A15 V3Sb (Pm-3n) was studied in PBE, where its volume per atom equals 15.0 Å3/atom. In experiments on it, the volume is 14.71 Å³/atom (diffraction).
Within PET-OMAD-S (machine-learned potential), rhombohedral TlBiS2 (No. 166) is found to have a volume per atom of 26.1 Å3/atom. When it is measured, the volume is 26.59 Å³/atom (295 K, diffraction).
tetragonal AgMo3 (No. 123) was studied in PBEsol, where its volume per atom equals 15.7 Å3/atom.
trigonal SiC (No. 156) (+2% uniaxial strain parallel to [1-100]) was studied in PET-OMAD-S (machine-learned potential), where its volume per atom equals 10.9 Å3/atom. Experiment gives unstrained SiC (27-layer polytype, R3m) a volume of 10.34 Å³/atom (diffraction).
cubic Nb3In (No. 223) was studied in r2SCAN, where its volume per atom equals 18.7 Å3/atom. When Nb3In (Pm-3n) is measured, the volume is 18.64 Å³/atom (diffraction).
tetragonal K2HgO2 (No. 139) was studied in PBE, where its volume per atom equals 22.5 Å3/atom. In experiments on it, the volume is 21.42 Å³/atom (diffraction).
cubic WRu2Al (No. 225) was studied in r2SCAN, where its volume per atom equals 14.1 Å3/atom.
tetragonal ordered AlP0.5As0.5 (No. 115) (+2% biaxial strain parallel to (001)) was studied in r2SCAN, where its volume per atom equals 22.1 Å3/atom.
rock-salt YAs (No. 225) (-4.5% biaxial strain parallel to (001)) was studied in PBEsol, where its volume per atom equals 21.9 Å3/atom. Measurements on unstrained YAs (Fm-3m) find a volume of 24.21 Å³/atom (diffraction).
Within EAM (force field), Ag (-3% biaxial strain parallel to (001)) is found to have a volume per atom of 16.7 Å3/atom. Measurements on unstrained Ag (Fm-3m) find a volume of 17.05 Å³/atom (293 K, diffraction).
orthorhombic InI (No. 63) was studied in PBEsol, where its volume per atom equals 34.5 Å3/atom. Measurements on InI (Cmcm) find a volume of 37.20 Å³/atom (diffraction).
Within PET-OMAD-S (machine-learned potential), β-tin Si is found to have a volume per atom of 15.0 Å3/atom. In the lab, Si (Fd-3m) shows a volume of 20.02 Å³/atom (298 K, diffraction).
Within SevenNet-0 (machine-learned potential), rhombohedral NaNCO (No. 160) is found to have a volume per atom of 14.7 Å3/atom. Experimentally, it has a volume of 13.93 Å³/atom (diffraction).
cubic Laves phase Au2Bi (at 2 GPa) was studied in PET-OMAD-S (machine-learned potential), where its volume per atom equals 20.5 Å3/atom. When Au2Bi (Fd-3m) at ambient pressure is measured, the volume is 20.87 Å³/atom (diffraction).
Within PET-OMAD-S+D3(BJ) (machine-learned potential), chalcopyrite MgGeAs2 is found to have a volume per atom of 23.8 Å3/atom.
GaBAs2 (P-4m2) (-2% biaxial strain in the (001) plane) was studied in MS2, where its volume per atom equals 17.2 Å3/atom.